crystal  symmetry  functional  result  experiment
colquiriite-type LiCaGaF6  -  hybrid DFT (HSE06)  theoretical least direct gap 9.13 eV; density 3.47 g/cm³; energy above competing phases -18 meV/atom  -
Ag2InBSe4  I-4, tetragonal  hybrid DFT (HSE06)  theoretical least direct gap 1.63 eV; theoretical band gap with spin-orbit coupling 1.50 eV  -
rock-salt ScN  Fm-3m  hybrid DFT (HSE06)  theoretical least direct gap 2.00 eV; density 4.33 g/cm³  smallest direct gap 2.1 eV (rock-salt), density 4.21 g/cm³ (cubic, theoretical density)
rock-salt strontium telluride  Fm-3m, cubic  hybrid DFT (HSE06)  theoretical least direct gap 3.29 eV  smallest direct gap 3.6 eV (optical spectroscopy)